Computed values

DFT-PBEsol run on cubic Sc2O3 (Ia-3) (remark: of the electrons alone, at long wavelengths) finished: n = 2.16, optical birefringence = 0.000; vs measured: refractive index 1.99
PBE+D3 run on perovskite BaS₃Zr (Pnma, orthorhombic) (remark: of the electrons alone, at long wavelengths) finished: n = 3.11, optical birefringence = 0.0380
DFT-PBE run on rock salt BrK (Fm3̄m, cubic) (remark: of the electrons alone, at long wavelengths) finished: n = 1.58, optical birefringence = 0.000; vs measured: refractive index 1.559 (powder, at 589 nm, grain immersion)
HSE06+D3 run on scheelite-type EuO₄W (remark: D3 may have made this false; of the electrons alone, at long wavelengths) finished: n = 1.98, optical birefringence = 0.0197
HSE06+D3 run on rock salt BrLi (Fm3̄m, cubic) (remark: of the electrons alone, at long wavelengths) finished: n = 1.84, optical birefringence = 0.000; vs measured: refractive index 1.752 (long-wavelength limit, n infinity)
HSEsol run on Na₂O₇W₂ (Cmce, orthorhombic) (remark: of the electrons alone, at long wavelengths) finished: n = 1.73, optical birefringence = 0.166
r2SCAN+D3 run on Ba₂NbO₆Tb (I4/m, tetragonal) (remark: of the electrons alone, at long wavelengths) finished: n = 2.11, optical birefringence = 0.0150
DFT (r2SCAN) run on α-GeS, r2SCAN-D4 optimized structure (remark: of the electrons alone, at long wavelengths) finished: n = 3.21, optical birefringence = 0.117; vs measured: refractive index 3.267 (at 589 nm)
RPBE run on Ca₂InNbO₆ (P2₁/c, monoclinic) (remark: of the electrons alone, at long wavelengths) finished: n = 2.19, optical birefringence = 0.0292
DFT (r2SCAN) run on corundum-type Mg₄Nb₂O₉ (remark: of the electrons alone, at long wavelengths) finished: n = 1.94, optical birefringence = 0.0163
B3LYP run on LiO₈W₂Yb (P2/c, monoclinic) (remark: of the electrons alone, at long wavelengths) finished: n = 1.97, optical birefringence = 0.0917
r2SCAN+U with independent particles and G0W0's gap, at 589 nm run on Ni3(BO3)2 (Pnnm), on the r2SCAN+U structure finished: n = 1.89, optical birefringence = 0.0372
PBE0 run on Ag6Mo10O33 (P-1) (remark: it relaxed far from the starting structure; of the electrons alone, at long wavelengths) finished: n = 1.98, optical birefringence = 0.191
DFT-PBEsol run on MgO (Fm-3m) (remark: of the electrons alone, at long wavelengths) finished: n = 1.80, optical birefringence = 0.000; vs measured: refractive index 1.74 (mean index)
PBE+D3 run on green phase BaCuO₅Y₂ (remark: of the electrons alone, at long wavelengths) finished: n = 2.51, optical birefringence = 0.469
r2SCAN+D3 run on trirutile O₆Ta₂Zn (remark: of the electrons alone, at long wavelengths) finished: n = 2.26, optical birefringence = 0.0793